DFT results

Task: estimate the GW (G₀W₀@PBE) result for In2Ga2SSe3 (P3m1).
Answer: computed band gap 1.4 eV

In experiments on unstrained Ti3C2Ge (MAX phase, P63/mmc), the band gap is 0 eV (a metal, no gap).
Task: estimate the DFT (PBE) result for Ti3C2Ge MAX phase ((0001) in-plane biaxial strain of +1.5%, no out-of-plane cell relaxation).
Answer: computed band gap 0.0 eV

Q: What does DFT (LDA) give for a sheet of CdI2?
A: The computed band gap is 2.3 eV.

Task: estimate the DFT (LDA) result for Na4Ag4Se2TeS (I4mm) (+1.6% [100] uniaxial strain, lateral dimensions fixed) (remark: doubtful: the gap is so narrow that the bands may be crossed or inverted).
Answer: computed band gap 0.0 eV

Measurements on KSbS2 (C2/c) find a band gap of 1.67 eV (polycrystal, 300 K, database entry flagged as not calculated).
Q: What does DFT (r2SCAN) give for KSbS2 (R-3m)?
A: The computed band gap is 1.2 eV.

Task: estimate the DFT (PBE) result for a two-dimensional (2D) nanosheet of GeBi2Se2Te2.
Answer: computed band gap 0.3 eV

Q: What does PBE+D3(BJ) give for RbAgBr2 (P-3m1)?
A: The computed band gap is 2.1 eV.

Task: estimate the PBE0 result for RbLaTi2O6 (P4/mmm).
Answer: computed band gap 3.9 eV

Q: What does HSE06@PBE give for Ge2SiN4 (I-42d) ((001) in-plane biaxial strain of -1.2%)?
A: The computed band gap is 4.1 eV.

Task: estimate the DFT (LDA) result for In2PAs (R3m) (+1% uniaxial strain parallel to [11-20]).
Answer: computed band gap 0.0 eV

Q: What does DFT (PBE) give for a sheet of WTe2?
A: The computed band gap is 1.0 eV.

Task: estimate the HSEsol result for a two-dimensional (2D) nanosheet of boron arsenide.
Answer: computed band gap 1.2 eV

Q: What does DFT (PBEsol) give for W4Mo3N7 (P-6m2) ((11-20) in-plane biaxial strain of +2.4%)?
A: The computed band gap is 0.0 eV.

Q: What does PBE0 give for Au2ZnGeS4 (I-42m) (at 6 GPa)?
A: The computed band gap is 1.5 eV.

Q: What does DFT (PBE) give for Y3InGa3AlN8 (Pm) (+3% uniaxial strain along [001])?
A: The computed band gap is 1.1 eV.

Q: What does optB86b-vdW give for TiZrN2 (P4/mmm)?
A: The computed band gap is 0.0 eV.